DFT results

compound	symmetry	functional	remark	result	observed
roquesite (copper indium disulfide)	-	HSE06	-	average volume per atom 21.6 A^3/atom	volume 21.04 Å³/atom (diffraction)
MoTc2PH2	P-6m2, #187	r2SCAN	-	E_form -0.27 eV per atom	-
terbium(III) phosphate (TbPO4)	I4_1/amd, #141	PBEsol, at 300 K with vibrations	-	V(300 K) from PBEsol including phonons 12.11 A^3/atom	volume 12.18 Å³/atom (diffraction)
chromium thiobromide (CrSBr)	F-43m, #216	r2SCAN+rVV10	-	electron density-of-states effective mass 0.82 m_0; lightest principal electron mass 0.66 m_0; maximum directional electron effective mass 0.66 m_0; energy separation to the next conduction band at the CBM 0.48 eV; density of states effective mass of holes mdh 9.45 m_0; mh* along the lightest direction 4.78 m_0	-
Ba2BiScO6	Fm-3m	r2SCAN	without LO-TO splitting	maximum zone-center phonon frequency (no LO-TO splitting) 713 1/cm	-
Li2ZnAl	F-43m, #216	PBEsol	-	square-wire resistivity ρ (w = 8 nm, T = 300 K) 17.5 micro-ohm cm; density × phonon-limited electrical resistivity at room temperature 17.9 μΩ cm g/cm³	-
cadmium gallium telluride (CdGa2Te4)	I-42m, #121	r2SCAN+rVV10	-	min ω_opt(Γ) 51 1/cm; highest phonon frequency 238 1/cm	-
GaSeCl	Pca2_1, #29	HSE06+D3	-	magnetization M 0.00 Bohr magnetons per atom	-
NaSnAs	P6_3mc, #186	GW (G₀W₀@r2SCAN)	-	theoretical band gap Eg 1.00 eV	band gap 0.65 eV (powder, diffuse reflectance)
Li2BiSb	P4/mmm, #123	r2SCAN	-	volumetric mass density 6.28 g/cm3; energy above the convex hull of competing phases 71 meV atom⁻¹; E_coh 2.42 eV per atom; electronic density of states at the Fermi level N(EF) 0.32 per eV per atom	-
Sc2Rh4PbBi	P4/mmm	PBEsol	-	average volume per atom 16.9 A^3/atom	-
alpha-gallium germanium telluride	-	r2SCAN+rVV10	-	electron density-of-states effective mass 0.86 m_0; lightest principal electron mass 0.22 m_0; maximum directional electron effective mass 0.24 m_0; energy separation to the next conduction band at the CBM 0.62 eV; density of states effective mass of holes mdh 0.36 m_0; mh* along the lightest direction 0.09 m_0	-
Se5S	P2/c, #13	rev-vdW-DF2	-	E_form 0.07 eV per atom	-
GeSb4Te4	P-3m1, #164	r2SCAN+rVV10	-	magnetization M 0.00 Bohr magnetons per atom	-
Na2SiTe3	P-1, #2	r2SCAN+rVV10	-	volumetric mass density 4.11 g/cm3; energy above the convex hull of competing phases 40 meV atom⁻¹; E_coh 3.06 eV per atom	-
Mg2TiB6	P6/mmm, #191	r2SCAN	-	line resistivity at 8 nm linewidth and 300 K (square cross-section, r2SCAN) 20.9 micro-ohm cm	-